Computed values

We ran SOGGA11-X on SrSnN<sub>2</sub>O<sub>8</sub> in C2/m and found that its computed min. direct gap is 7.020 eV.
When Pb<sub>3</sub>Cd<sub>2</sub>Se<sub>5</sub> in R-3m (uniaxially strained by +2% along [11-20], zero transverse strain) is calculated with PBEsol, the energy relative to the unstrained structure is 2.620 meV atom⁻¹ and the uniaxial stress σ (positive in tension) is 1.723 GPa.
We ran rev-vdW-DF2 on LuInO<sub>3</sub> in Cmc2<sub>1</sub> (remark: doubtful) and found that its hole effective mass (harmonic mean over directions) is 1.658 m0.
When MnPbF<sub>6</sub> in P-1 (at the lattice parameters of MnSnF<sub>6</sub>) is calculated with HSEsol, the magnetic moment per atom is 0.00 μB per atom.
We ran PBEsol on Co<sub>3</sub>Pb<sub>2</sub>Al in I4/mmm (at the lattice parameters of Co<sub>3</sub>Ga<sub>2</sub>Al) and found that its avg. NN distance r<sub>NN</sub> is 2.408 Å and its mean Pb-site bond distance (CN = 8) is 2.474 Å.
We ran PBEsol on YSc<sub>2</sub>In<sub>2</sub>N<sub>5</sub> in R3m and found that its E<sub>f</sub> is -1.13 eV/atom.
We ran MACE-MPA-0 (machine-learned potential) on Pb<sub>5</sub>Se<sub>6</sub> in C2/m and found that its V/N is 30.6 Å³/atom.
We ran r²SCAN on BaCo<sub>2</sub>Si in P6<sub>3</sub>/mmc (remark: doubtful) and found that its isotropic shear modulus μ (Hill approximation) is 30.82 GPa, its VRH Young's modulus is 81.93 GPa, its C<sub>11</sub> is 201.3 GPa, its C<sub>12</sub> is 77.63 GPa, its C<sub>13</sub> is 16.82 GPa and its C<sub>33</sub> is 130.4 GPa.
When La<sub>2</sub>BiTe in Pmmm is calculated with r²SCAN, the volumetric mass density is 7.167 g cm⁻³ and the avg. NN distance r<sub>NN</sub> is 3.288 Å.
When Nb5Se3S in Cm is calculated with optPBE-vdW, the computed band gap is 0.00 eV.
We ran r²SCAN on Zn4HgO5 in C2/m and found that its computed band gap is 0.00 eV.
We ran HSE06+D3 on C<sub>6</sub>H<sub>4</sub>Br<sub>2</sub>S in P2<sub>1</sub>/c (pressure: 0.5 GPa) and found that its computed band gap is 3.58 eV.
We ran r2SCAN+D3(BJ) on C<sub>8</sub>H<sub>4</sub>N<sub>2</sub>S<sub>2</sub> in P2<sub>1</sub>/c and found that its minimum optical phonon frequency ω<sub>min</sub> at the Γ point (imaginary modes negative) is 35.73 cm^-1.
We ran r2SCAN+D3(BJ) on C12H10Cl2CdN2O4 in P-1 (remark: doubtful) and found that its conduction-band effective mass is 5.84 m0.
We ran HSE06 on Zn<sub>3</sub>InGaSe<sub>6</sub> in R3 and found that its E<sub>f</sub> is -0.78 eV/atom.
When Sc4GeSe3 in P2/c (-1% biaxial strain in the (001) plane) is calculated with r²SCAN, the longest Sc–X distance (X = first-shell neighbor) is 2.822 Å and the lattice strain perpendicular to the (001) planes is 0.835 %.
When Cs<sub>2</sub>Rb<sub>2</sub>KCuSb<sub>2</sub> in R-3m is calculated with PBEsol, the C<sub>13</sub> is 3.03 GPa, the C<sub>33</sub> is 41.73 GPa, the C<sub>44</sub> is 4.25 GPa, the Poisson's ratio (Voigt–Reuss–Hill average) is 0.331, the speed of sound (longitudinal, polycrystalline) is 2.353 km/s and the polycrystalline shear wave velocity is 1.182 km/s.
When ErZrCo2 in Fm-3m (-1.5% biaxial strain in the (110) plane) is calculated with PBEsol, the magnetic moment per atom is 0.91 μB per atom.
When orthorhombic-I ZrO2 in Pbca (+1.6% biaxial strain in the (001) plane) is calculated with PBEsol, the V/N is 11.4 Å³/atom. Experiment gives unstrained ZrO2 (P21/c) a volume of 11.73 Å³/atom (298 K, diffraction).
When InAl<sub>5</sub>As<sub>3</sub>P<sub>3</sub> in P3m1 is calculated with r²SCAN, the volumetric mass density is 3.494 g cm⁻³, the avg. NN distance r<sub>NN</sub> is 2.412 Å, the lattice parameter along the a axis is 3.987 Å, the cell length c is 19.59 Å and the mean P-site bond distance (CN = 4) is 2.406 Å.
When F in R-3m (at 8 GPa) is calculated with HSE06+D3 (remark: doubtful: two programs disagree under rVV10), the computed min. direct gap is 5.289 eV and the hole effective mass (harmonic mean over directions) is 2.886 m0.
We ran SevenNet-l3i5 (machine-learned potential) on BaPt<sub>2</sub>Ge in P6<sub>3</sub>/mmc and found that its E<sub>f</sub> is -0.75 eV/atom.
When Co<sub>2</sub>Sn<sub>3</sub>Pb in Fmm2 is calculated with PBEsol, the Debye temperature Θ<sub>D</sub> from the average sound velocity is 290.3 K.
We ran r²SCAN on Ti6C5S in C2/m (at 6 GPa) and found that its longest Ti–X distance (X = first-shell neighbor) is 2.353 Å and its change in cell volume is -2.463 %.